Calculated properties

crystal; symmetry; system; functional; remark; cell volume per atom [Å^3/atom]; experimental value
LaNiAl; P-62m; -; PBE; -; 20.3; -
Ti2CoNiSi2; No. 38; (010)-plane biaxial strain: +3%; PBEsol; -; 13.1; -
Fe3Co5; Pmm2; -1.6% biaxial strain in the (010) plane; PBEsol; doubtful; 9.9; -
Al3GaO6; R3; -; PET-OMAD-S (machine-learned potential); -; 8.8; -
Bi2FeAlO6; C2/m; -; SevenNet-0 (machine-learned potential); -; 12.0; -
Co; No. 225; -; PBEsol; -; 10.5; volume = 11.13 Å³/atom (291 K, diffraction)
Y2AlN3; P-3m1; at 8 GPa; WC; -; 11.9; -
CsCl-type LiMg; -; external pressure of 3 GPa; r2SCAN; -; 18.4; -
Ag3In; P-3m1; +1.2% biaxial strain in the (0001) plane; LAK; -; 21.3; unstrained Ag3In (Pm-3m): volume = 17.79 Å³/atom (diffraction)
B2 LaHg; -; (001)-plane biaxial strain: +3%; CHGNet 0.3.0 (machine-learned potential); -; 30.4; unstrained LaHg (Pm-3m): volume = 28.25 Å³/atom (diffraction)
TiZr2TaSi4; No. 47; -; PET-OMAD-S (machine-learned potential); -; 16.2; -
Rh2CoNiAl4; P4/mmm; -; PBEsol; -; 12.4; -
wurtzite AlSb; No. 186; (11-20)-plane biaxial strain: -0.5%; SevenNet-l3i5 (machine-learned potential); -; 30.1; unstrained AlSb (F-43m): volume = 28.86 Å³/atom (diffraction)
HfWTi2O8; No. 44; under uniaxial strain of -0.8% in the [010] direction; r2SCAN; -; 11.2; -
MgCo2O4; Fd-3m; -; PBEsol; -; 9.5; -
Sr2PbNbO6; No. 225; -; LDA; -; 14.8; -